DFT results

GGA-PBEsol predicts that wurtzite GaAs [P6$_{3}$mc] has a volume per atom of 23.0 Å3/atom. When GaAs (F-43m) is measured, the volume is 22.59 Å³/atom (diffraction).

r²SCAN+D4 predicts that zinc-blende GaN [F-43m] has a volume per atom of 11.3 Å3/atom. As measured, GaN (P63mc) has a volume of 11.52 Å³/atom (diffraction).